First-principles data

AlCoCu2 (P-3m1, No. 164), uniaxial [0001] strain of +0.75%; DFT-PBE; mean atomic volume: 12.6 A^3/atom
NiCo2Si6 (I4/mmm, No. 139), biaxial ε_∥ = +2%, (001) plane; PET-OMat-S (machine-learned potential); mean atomic volume: 13.1 A^3/atom
Co9NbTaTi (P4mm, No. 99), biaxial ε_∥ = +2.4%, (001) plane; PET-OMAD-S (machine-learned potential); mean atomic volume: 11.6 A^3/atom
CdZnO2 (P1), Cm order with 58% unlike pairs; DFT-r2SCAN; mean atomic volume: 14.0 A^3/atom
Al4Ni3 (C2/m, No. 12), uniaxial [010] strain of -0.5%; DFT-PBEsol; mean atomic volume: 14.0 A^3/atom
AgCuK4P2 (C2/m, No. 12), biaxial ε_∥ = +0.5%, (100) plane; SevenNet-l3i5 (machine-learned potential); mean atomic volume: 28.1 A^3/atom
ordered Si0.5Sn0.5 (P3m1, No. 156), biaxial ε_∥ = -0.5%, (0001) plane; DFT-PBE; mean atomic volume: 27.6 A^3/atom
1T-SnSSe; DFT (LDA); mean atomic volume: 23.0 A^3/atom
GeSi5 (P-3m1, No. 164); GFN1-xTB (tight binding); mean atomic volume: 22.4 A^3/atom
ordered In0.5Ga0.5Se0.5Te0.5 (P-6m2, No. 187); PBE+D3; mean atomic volume: 30.9 A^3/atom
Pt2CuAl (P4/mmm), +3% uniaxial strain along [110]; EAM (force field) (remark: doubtful: it relaxed to a cell whose proportions differ from the given one's by over 8%); mean atomic volume: 14.1 A^3/atom
CuNiAl (I4mm, No. 107); DFT-PBEsol; mean atomic volume: 11.7 A^3/atom
GaSb-I, uniaxial [001] strain of -2.4%; DFT (LDA); mean atomic volume: 27.5 A^3/atom
PbSnSi2Ge4 (Fmm2, No. 42), biaxial ε_∥ = -3%, (001) plane; DFT (LDA); mean atomic volume: 23.3 A^3/atom
WSr3O6 (R-3, No. 148); DFT-r2SCAN; mean atomic volume: 16.1 A^3/atom
Pb3Zn2S3Se2 (R3m); DFT-PBE; mean atomic volume: 26.5 A^3/atom
VMgOF3 (C222_1, No. 20); PBE+U; mean atomic volume: 12.8 A^3/atom
NiPdGe2 (Pmn2_1, No. 31), uniaxial [100] strain of -0.5%; DFT-PBE; mean atomic volume: 15.5 A^3/atom
SnCSi2O8 (P3m1, No. 156); SevenNet-l3i5 (machine-learned potential); mean atomic volume: 17.8 A^3/atom
ZnCd2S3 (I-4m2, No. 119), uniaxial [100] strain of +1%; DFT-PBEsol; mean atomic volume: 22.9 A^3/atom
ordered Sc0.125Ga0.5Al0.375N (Pm, No. 6), uniaxial [100] strain of -1%; DFT-PBEsol; mean atomic volume: 11.3 A^3/atom
GaAgSSe (P-6m2, No. 187); DFT (LDA); mean atomic volume: 22.8 A^3/atom
gamma-AgI, starting from the zincblende phase; DFT-PBEsol; mean atomic volume: 33.5 A^3/atom; vs experiment: volume = 34.31 Å³/atom (diffraction)
Li2SrSiO4 (P3121); MACE-MPA-0 (machine-learned potential); mean atomic volume: 11.7 A^3/atom
ordered Al0.25Ga0.75Sb0.75As0.25 (Cm, No. 8); DFT-r2SCAN; mean atomic volume: 27.4 A^3/atom
InNa3F6 (Fm-3m, No. 225); PET-OMat-S (machine-learned potential); mean atomic volume: 15.7 A^3/atom
ordered Ga0.5In0.5P0.5Sb0.5 (R3m, No. 160), uniaxial [0001] strain of +0.8%; rev-vdW-DF2; mean atomic volume: 28.3 A^3/atom
beta-Si3N4 (P6_3/m, No. 176), biaxial ε_∥ = +0.5%, (10-10) plane; DFT-PBEsol; mean atomic volume: 10.6 A^3/atom; vs experiment: unstrained Si3N4 (P63/m): volume = 10.40 Å³/atom (295 K, diffraction)
Ti3LaBa2O8 (P4/mmm, No. 123); DFT-PBE; mean atomic volume: 13.6 A^3/atom
tetragonal TiBaO3, biaxial ε_∥ = +1.2%, (110) plane; rigid-ion Morse (force field) (remark: doubtful); mean atomic volume: 13.0 A^3/atom; vs experiment: unstrained TiBaO3 (P4mm): volume = 12.86 Å³/atom (diffraction)
Fe2O3 (R-3c), +1% uniaxial strain along [11-20]; CHGNet 0.3.0 (machine-learned potential); mean atomic volume: 10.7 A^3/atom; vs experiment: unstrained Fe2O3 (R-3c): volume = 10.06 Å³/atom (diffraction)
Ti2HfBaO7 (Imma, No. 74), under 8 GPa pressure; DFT-r2SCAN; mean atomic volume: 11.8 A^3/atom